Simulation summary

Compound  Space group  Case  expt.  Theory  Mean atomic volume [Å^3/atom]
niobium carbide (NbC)  F$\bar{4}$3m  at a pressure of 10 GPa  NbC (Fm-3m) at ambient pressure: volume = 11.16 Å³/atom (diffraction)  WC  13.3
In$_{4}$NAs$_{3}$  R3m  +2.4% (10$\bar{1}$0) biaxial strain  -  PET-OMAD-S (machine-learned potential)  25.5
EuSiSb$_{2}$  P3m1  -  -  DFT (PBEsol)  31.0
ZnTaSb$_{2}$  R3m  -  -  DFT (PBE)  30.3
SrPbNbTiO$_{6}$  I$\bar{4}$  -  -  DFT-LDA  12.2
Ti3Mo3Al4  Amm2  -  -  DFT (PBEsol)  15.5
ZnTlGaO$_{4}$  R3m  +2.25% (10$\bar{1}$0) biaxial strain  -  PET-MAD-S 1.6+D3(BJ) (machine-learned potential)  12.3
SrAg$_{4}$SbBi  R3m  -  -  DFT (PBEsol)  23.1
cubic indium nitride  -  -  InN (P63mc): volume = 15.39 Å³/atom (diffraction)  DFT (r2SCAN)  15.6
Ni2OSe  R-3m  -  -  DFT-LDA  11.2
Ca$_{3}$ZnO$_{4}$  R$\bar{3}$m  -  -  DFT (PBE)  13.1
SnSiO$_{4}$  Cmmm  -2% (001) biaxial strain  -  rigid-ion Morse (force field)  9.8